Ga<sub>4</sub>TeSe<sub>2</sub>S in P3m1, No. 156 (0% unlike-species pairs, P3m1 ordering) was studied in PBE+D3(BJ), where its volume equals 25.2 Å³ per atom.
Within PBE, Ti<sub>4</sub>GaC<sub>2</sub>Bi in P-6m2, No. 187 (+1.5% [0001] uniaxial strain) is found to have a volume of 15.1 Å³ per atom.
Within PBE+U, CoTlCrO<sub>4</sub> in Imma, No. 74 is found to have a volume of 12.4 Å³ per atom.
GaAl<sub>2</sub>SbAs<sub>2</sub> in P3m1, No. 156 was studied in PBE, where its volume equals 25.8 Å³ per atom.
InTlBi<sub>2</sub> in P3m1, No. 156 was studied in PBE, where its volume equals 41.2 Å³ per atom.
GeZr2O6 in C222 was studied in rigid-ion Morse (force field), where its volume equals 23.8 Å³ per atom.
rhombohedral BaTiO<sub>3</sub> was studied in PET-MAD-S 1.6 (machine-learned potential), where its volume equals 13.0 Å³ per atom. Experiment gives BaTiO3 (R3m) a volume of 12.84 Å³/atom (diffraction).
TiGe2 in Immm was studied in PBE, where its volume equals 16.4 Å³ per atom. Measurements on TiGe2 (Fddd) find a volume of 15.97 Å³/atom (diffraction).
Within PET-MAD-S 1.6 (machine-learned potential), In<sub>2</sub>AlP<sub>2</sub>Sb in Imm2, No. 44 is found to have a volume of 26.7 Å³ per atom.
Within SevenNet-l3i5 (machine-learned potential), NiPt in Pm-3m is found to have a volume of 13.4 Å³ per atom.
Within PBEsol, GeHf<sub>2</sub>N<sub>4</sub> in Pm, No. 6 is found to have a volume of 14.6 Å³ per atom.
Within revPBE, La2PtAlSi2 in Imm2 is found to have a volume of 23.0 Å³ per atom.
Within PBEsol, ZnO in Cmc2<sub>1</sub>, No. 36 is found to have a volume of 11.9 Å³ per atom. As measured, ZnO (P63mc) has a volume of 11.80 Å³/atom (diffraction).
Co<sub>2</sub>Ni<sub>2</sub>Cu in R-3m, No. 166 ((0001) biaxial strain, ε = -1.5%) was studied in PBEsol, where its volume equals 10.3 Å³ per atom.
RuCoSi<sub>4</sub> in R-3m, No. 166 (6 GPa) was studied in MACE-MPA-0 (machine-learned potential), where its volume equals 13.6 Å³ per atom.
clinosafflorite (CoAs<sub>2</sub>) was studied in PBEsol, where its volume equals 15.0 Å³ per atom. When it is measured, the volume is 15.42 Å³/atom (diffraction).
Within PBEsol, CdMnPI in Cm, No. 8 ((001) biaxial strain, ε = +1%) is found to have a volume of 24.0 Å³ per atom.
SnGe<sub>2</sub>Se<sub>3</sub> in Cm, No. 8 was studied in PBEsol, where its volume equals 24.4 Å³ per atom.
Within PBEsol, PbBaZr2O6 in P4/mmm (+2% uniaxial strain along [100]) is found to have a volume of 14.6 Å³ per atom.
Within LDA, vacancy-ordered double perovskite Cl$_6$PtRb$_2$ is found to have a volume of 24.2 Å³ per atom. As measured, it has a volume of 26.82 Å³/atom (diffraction).
LiSbTe2 in C2 was studied in MACE-MPA-0 (machine-learned potential), where its volume equals 28.9 Å³ per atom.
Cd2ZnSe3 in P3m1 was studied in Stillinger-Weber (force field), where its volume equals 25.9 Å³ per atom.
ZnBiS in Pnma, No. 62 was studied in r2SCAN, where its volume equals 27.5 Å³ per atom.
Within MACE-MPA-0 (machine-learned potential), L12 TiCo3 in Pm-3m is found to have a volume of 11.7 Å³ per atom. In the lab, it shows a volume of 11.38 Å³/atom (diffraction).
KRbCd<sub>2</sub>O<sub>3</sub> in R-3m, No. 166 (1 GPa) was studied in PBE, where its volume equals 27.1 Å³ per atom.
BiCuSeO in P4/nmm, No. 129 (16 GPa) was studied in PBE, where its volume equals 15.3 Å³ per atom.
Within MACE-MPA-0+D3(BJ) (machine-learned potential), In<sub>3</sub>P<sub>2</sub>As in P6<sub>3</sub>mc, No. 186 is found to have a volume of 26.8 Å³ per atom.
MgSnO<sub>2</sub> in Imma, No. 74 (Imm2 site ordering) was studied in SevenNet-l3i5 (machine-learned potential), where its volume equals 18.1 Å³ per atom.
Within rSCAN, SiGe in Ama2, No. 40 is found to have a volume of 21.4 Å³ per atom.
WMoS2Se2 in Cm was studied in GFN1-xTB (tight binding), where its volume equals 18.1 Å³ per atom.
Sr<sub>2</sub>RuNbO<sub>6</sub> in P4/mmm, No. 123 was studied in SevenNet-0 (machine-learned potential), where its volume equals 13.2 Å³ per atom.
ReSTe in R3m, No. 160 was studied in r²SCAN+rVV10, where its volume equals 21.1 Å³ per atom. When ReSTe (F-43m) is measured, the volume is 21.19 Å³/atom (diffraction).